Simulation summary

crystal & space group & system & method & remark & result & experimental value \\
\hline
HfB2O5 & P21/c & - & optB86b-vdW & - & lattice parameter a 4.390 angstrom; b 6.927 angstrom; unit-cell parameter c 8.994 angstrom; unit-cell angle β 90.76 ° & a = 4.384, b = 6.905, c = 8.973 Å (X-ray diffraction, on the paper's own axes) \\
KAg2PS4 & I-42m & - & RPBE & - & enthalpy of formation -0.45 eV per atom & - \\
Mg4Nb2O9 & P-3c1 & - & RPBE & - & static ε$_r$ 15.8 & static permittivity 11 (corundum structure, microwave range) \\
MoI$_2$ (molybdenum(II) iodide) & Cmce & - & BLYP & it relaxed far from the starting structure & average volume per atom 47.4 Å³/atom & volume 34.64 Å³/atom (diffraction) \\
CsInCl$_3$ & I4/m & - & vdW-DF3-opt2 & - & lattice parameter a 16.870 angstrom; unit-cell parameter c 10.994 angstrom & - \\
FeV2O4 & Fd-3m & - & PBEsol & - & net spin moment 0.01 μ_B/atom & saturation moment per atom 0.151 μB (spinel, 4 K) \\
3C-carborundum & - & - & HSE06 & - & isotropic modulus of rigidity 202 GPa; isotropic modulus of elasticity E 470 GPa; isotropic Poisson ratio ν 0.163; second-order elastic constant C$_{11}$ 416 GPa; second-order elastic constant C$_{12}$ 141 GPa; second-order elastic constant C$_{13}$ 141 GPa & shear modulus 186 GPa (β), Young's modulus 466 GPa (β, CVD material, approximate value), Poisson's ratio 0.19 (β), C11 390 GPa (cubic), C12 142 GPa (zinc blende (3C, beta), quoted earlier experiment) \\
α-PbAlO(BO$_3$) & - & - & AM05 & - & isotropic modulus of rigidity 45.7 GPa; isotropic modulus of elasticity E 114 GPa; isotropic Poisson ratio ν 0.243; second-order elastic constant C$_{11}$ 70.6 GPa; second-order elastic constant C$_{12}$ 31.7 GPa; second-order elastic constant C$_{13}$ 74.1 GPa & - \\
B1 sodium fluoride & - & - & r2SCAN+D3 & - & enthalpy of formation -3.00 eV per atom & formation enthalpy -136 kcal/mol (from solid metal and gaseous halogen) \\
Pb$_3$BiV$_3$O$_{12}$ & Cc & - & rVV10 & - & enthalpy of formation -2.10 eV per atom & - \\
xenotime-type lutetium(III) phosphate & - & - & rev-vdW-DF2 & - & lattice parameter a 6.815 angstrom; unit-cell parameter c 5.986 angstrom & a = 6.785, c = 5.947 Å (xenotime, single crystal, single-crystal X-ray diffraction) \\
monticellite (CaMgSiO4) & Pnma & - & r2SCANh & - & isotropic modulus of rigidity 60.3 GPa; isotropic modulus of elasticity E 154 GPa; isotropic Poisson ratio ν 0.273; second-order elastic constant C$_{11}$ 159 GPa; second-order elastic constant C$_{12}$ 81.7 GPa; second-order elastic constant C$_{13}$ 62.4 GPa & shear modulus 55.2 GPa (monticellite (olivine), single crystal, 298 K, isotropic average) \\
Rb$_2$In$_2$(Te$_4$O$_{10}$)(TeO$_3$)$_2$ & P$\bar{1}$ & structure relaxed at the r²SCAN level & DD-RSH-CAM with spin-orbit coupling & - & calculated min. direct gap 5.82 eV & - \\
gamma-tritin tetranitride & - & - & r2SCAN+D3 & - & average volume per atom 13.1 Å³/atom & - \\
Hg$_3$AsS$_4$Cl & P6$_3$mc & structure relaxed at the r²SCAN level & evGW0 & - & calculated min. direct gap 3.17 eV & - \\
half-Heusler HfCoSb & F-43m & - & HSE06+D3 & - & calculated bandgap 1.57 eV & - \\
D019 YAl3 & P63/mmc & - & MS2 & - & enthalpy of formation -0.45 eV per atom & formation enthalpy -185.6 kJ/mol, or -0.4809 eV/atom (Calvet calorimetry) \\
BaFe$_2$Se$_3$ & Pnma & - & revPBE+D3 & - & enthalpy of formation -0.86 eV per atom & - \\
orthorhombic iridium monosilicide & - & - & r2SCAN+D4 & - & net spin moment 0.00 μ_B/atom & - \\
LiSrBO$_3$ & P2$_1$/c & - & r2SCAN0 & - & average volume per atom 11.6 Å³/atom & volume 11.64 Å³/atom (diffraction) \\
LuPd$_3$ & Pm$\bar{3}$m & - & vdW-DF2 & - & average volume per atom 18.7 Å³/atom & volume 16.43 Å³/atom (diffraction) \\
Cs$_2$CdSn$_3$Se$_8$ & P2$_1$2$_1$2$_1$ & - & MS2 & - & lattice parameter a 8.060 angstrom; b 13.171 angstrom; unit-cell parameter c 18.722 angstrom & a = 7.934, b = 12.734, c = 18.539 Å (293 K, diffraction, on the paper's own axes) \\
ZrMo$_2$ Laves phase & - & - & r2SCAN+D3 & - & second-order elastic constant C$_{33}$ 273 GPa; second-order elastic constant C$_{44}$ 68.5 GPa; second-order elastic constant C$_{66}$ 68.5 GPa & - \\
Cd$_{12}$Ge$_{17}$B$_8$O$_{58}$ & P$\bar{4}$ & - & vdW-DF3-opt2 & - & enthalpy of formation -1.84 eV per atom & - \\
Sr2SnSe5 & P21212 & - & LAK & - & average volume per atom 28.9 Å³/atom & volume 26.99 Å³/atom (293 K, diffraction) \\
InSb$_2$S$_4$Cl & C2/m & based on the r²SCAN-rVV10 crystal structure & GLLB-SC & - & calculated bandgap 2.63 eV & band gap 1.8 eV (UV-vis diffuse reflectance) \\
Cr2N & P-31m & - & r²SCAN & - & enthalpy of formation -0.44 eV per atom & formation enthalpy -126 kJ/mol, or -0.435 eV/atom (298 K) \\
wüstite (iron monoxide) & - & - & optB88-vdW & in its own antiferromagnetic order & net spin moment 0.00 μ_B/atom & - \\
TbMnO3 & Pnma & - & optB86b-vdW & - & lattice parameter a 5.856 angstrom; b 7.350 angstrom; unit-cell parameter c 5.242 angstrom & a = 5.293, b = 5.838, c = 7.403 Å (orthorhombic distorted perovskite, 300 K, Pbnm setting, diffraction, on the paper's own axes) \\
ferruccite (NaBF4) & Cmcm & - & HSE06+D3 & - & lattice parameter a 6.772 angstrom; b 6.141 angstrom; unit-cell parameter c 6.773 angstrom & a = 6.842, b = 6.272, c = 6.795 Å (293 K, synchrotron powder XRD, on the paper's own axes) \\
niobium tin carbide MAX phase & - & - & revPBE & - & lattice parameter a 3.276 angstrom; unit-cell parameter c 13.976 angstrom & a = 3.239, c = 13.87 Å (211 MAX phase, hexagonal, powder, 300 K, synchrotron XRD) \\
BaZnF$_4$ (barium zinc fluoride) & Cmc2$_1$ & - & r2SCAN+D3 & - & static ε$_r$ 11.7 & - \\